Simulation summary

thallium indium disulfide-III in P63/mmc, no. 194 | DFT-r2SCAN | electronic contribution to the dielectric constant 8.92 [lab value: TlInS2 (C2/c): electronic permittivity = 6.55 (in the basal plane, 300 K, Wemple-DiDomenico fit to the visible and near-infrared index)]
orthorhombic scandium oxybromide in Pmmn, no. 59 | DFT-r2SCAN | electronic contribution to the dielectric constant 3.78
monoclinic LiAuAs2I8 in C2, no. 5 | DFT-r2SCAN | electronic contribution to the dielectric constant 5.56 | min. optical phonon freq. (Γ point) 15 1/cm | wavenumber of the highest vibrational mode at the Brillouin zone center with TO–LO splitting 246 1/cm
pyrargyrite (silver thioantimonite) | DFT-r2SCAN | electronic contribution to the dielectric constant 7.91 | min. optical phonon freq. (Γ point) 15 1/cm | wavenumber of the highest vibrational mode at the Brillouin zone center with TO–LO splitting 335 1/cm
monoclinic FeSbSe in P21/c, no. 14 | DFT-r2SCAN | electronic contribution to the dielectric constant 23.68 | lowest optical phonon frequency 98 1/cm | wavenumber of the highest vibrational mode at the Brillouin zone center with TO–LO splitting 348 1/cm | maximum principal refractive index n_max 4.92 | average Born effective charge of Sb 3.58 e
rhombohedral TlLaO2 in R-3m, no. 166 | DFT-HSE06 | electronic contribution to the dielectric constant 5.49 | lowest optical phonon frequency -58 1/cm | maximum vibrational wavenumber 437 1/cm
rhombohedral molybdenum ditelluride in R3m, no. 160 | HSE06+D3 | electronic contribution to the dielectric constant 16.57 | min. optical phonon freq. (Γ point) 131 1/cm | wavenumber of the highest vibrational mode at the Brillouin zone center with TO–LO splitting 314 1/cm [lab value: MoTe2 (2H, P63/mmc): electronic permittivity = 8.4 (along c, from reflectance at 1.6 um, at liquid-nitrogen temperature)]
orthorhombic Rb3UTaO7 in Cmcm, no. 63 | DFT-r2SCAN | electronic contribution to the dielectric constant 3.95 | min. optical phonon freq. (Γ point) 52 1/cm | wavenumber of the highest vibrational mode at the Brillouin zone center with TO–LO splitting 849 1/cm | frequency of the softest polar mode 89 1/cm | Δn(0) 1.95
LuIn7P8S32 in I-4 | DFT-r2SCAN | electronic contribution to the dielectric constant 5.28
full-Heusler Na2TlSb | DFT-HSE06 | electronic contribution to the dielectric constant 26.69 | min. optical phonon freq. (Γ point) 24 1/cm | wavenumber of the highest vibrational mode at the Brillouin zone center with TO–LO splitting 159 1/cm
cubic silver hexacyanoiridate in Im-3m, no. 229 | DFT-r2SCAN | electronic contribution to the dielectric constant 2.05 | min. optical phonon freq. (Γ point) 32 1/cm | wavenumber of the highest vibrational mode at the Brillouin zone center with TO–LO splitting 2290 1/cm
monoclinic Mo3O9·H2O in Cm, no. 8 | DFT-r2SCAN | electronic contribution to the dielectric constant 5.04
orthorhombic CsCu2Cl3 in Cmcm, no. 63 | DFT-r2SCAN | electronic contribution to the dielectric constant 3.14 | lowest optical phonon frequency -47 1/cm | wavenumber of the highest vibrational mode at the Brillouin zone center with TO–LO splitting 288 1/cm
orthorhombic NaZnScSe3 in Pnma, no. 62 | DFT-r2SCAN | electronic contribution to the dielectric constant 6.35
hexagonal barium oxychloride in P63mc, no. 186 | DFT-r2SCAN | electronic contribution to the dielectric constant 3.00
tetragonal Sr2ScTaO6 in I4/m, no. 87 | DFT-r2SCAN | electronic contribution to the dielectric constant 4.30 | min. optical phonon freq. (Γ point) -47 1/cm | wavenumber of the highest vibrational mode at the Brillouin zone center with TO–LO splitting 841 1/cm
orthorhombic Sc(SCN)Cl2 in Pmc21, no. 26 | DFT-r2SCAN | electronic contribution to the dielectric constant 3.66
orthorhombic KSbP2S6 in P212121, no. 19 | DFT-r2SCAN | electronic contribution to the dielectric constant 5.73
monoclinic SrTiGeO5 in P21/c, no. 14 | DFT-r2SCAN | electronic contribution to the dielectric constant 4.21 | min. optical phonon freq. (Γ point) 52 1/cm | wavenumber of the highest vibrational mode at the Brillouin zone center with TO–LO splitting 880 1/cm | frequency of the softest polar mode 90 1/cm | Δn(0) 2.37
tetragonal RaBaI2F2 in P4mm, no. 99 | DFT-r2SCAN | electronic contribution to the dielectric constant 3.44 | lowest optical phonon frequency 61 1/cm | maximum vibrational wavenumber 293 1/cm
monoclinic Na2PtCl6 in P21/c, no. 14 | DFT-r2SCAN | electronic contribution to the dielectric constant 3.59
monoclinic molybdenum difluoride dioxide in Cc, no. 9 | DFT-r2SCAN | electronic contribution to the dielectric constant 3.02 | min. optical phonon freq. (Γ point) 48 1/cm | wavenumber of the highest vibrational mode at the Brillouin zone center with TO–LO splitting 1034 1/cm | mean infrared-active phonon frequency 93 1/cm
Na3PS4 in Pmn21 | DFT-r2SCAN | electronic contribution to the dielectric constant 3.18
rhombohedral NaGeBr3 in R3c, no. 161 | DFT-r2SCAN | electronic contribution to the dielectric constant 3.80
monoclinic RbAuBr3 in C2/m, no. 12 | DFT-r2SCAN | electronic contribution to the dielectric constant 9.88
NaSr3BiO6 in R-3c | DFT-r2SCAN | electronic contribution to the dielectric constant 3.69 | min. optical phonon freq. (Γ point) 94 1/cm | wavenumber of the highest vibrational mode at the Brillouin zone center with TO–LO splitting 597 1/cm
Ca2Te3O8 in C2/c | DFT-HSE06 | electronic contribution to the dielectric constant 3.00 | min. optical phonon freq. (Γ point) 38 1/cm | wavenumber of the highest vibrational mode at the Brillouin zone center with TO–LO splitting 814 1/cm
RbHgScTe3 in Cmcm | DFT-r2SCAN | electronic contribution to the dielectric constant 7.92 | lowest optical phonon frequency 28 1/cm | wavenumber of the highest vibrational mode at the Brillouin zone center with TO–LO splitting 224 1/cm | maximum principal refractive index n_max 3.12 | largest principal value of Z*(Sc) 5.10 e
orthorhombic BiO(HCO2) in Cmme, no. 67 | DFT-r2SCAN | electronic contribution to the dielectric constant 3.92 | min. optical phonon freq. (Γ point) -115 1/cm | wavenumber of the highest vibrational mode at the Brillouin zone center with TO–LO splitting 2993 1/cm
beta-TeO2 in Pbca | DFT-r2SCAN | electronic contribution to the dielectric constant 4.84 [lab value: TeO2 (alpha, tetragonal paratellurite, P41212): electronic permittivity = 5.38 (single crystal, along c, 300 K, FT-IR reflectance)]
cubic zinc thioaluminate in Fd-3m, no. 227 | DFT-r2SCAN | electronic contribution to the dielectric constant 5.81 | min. optical phonon freq. (Γ point) 126 1/cm | wavenumber of the highest vibrational mode at the Brillouin zone center with TO–LO splitting 478 1/cm | mean infrared-active phonon frequency 276 1/cm
tetragonal potassium orthovanadate in I-42m, no. 121 | DFT-r2SCAN | electronic contribution to the dielectric constant 2.48 | min. optical phonon freq. (Γ point) 58 1/cm | wavenumber of the highest vibrational mode at the Brillouin zone center with TO–LO splitting 862 1/cm | mean infrared-active phonon frequency 125 1/cm